Measurements on LaCoGe (P4/nmm) find a volume of 20.60 Å³/atom (diffraction). tetragonal LaCoGe in I4_1md was studied in r²SCAN, where its cell volume per atom equals 21.9 Å³ per atom.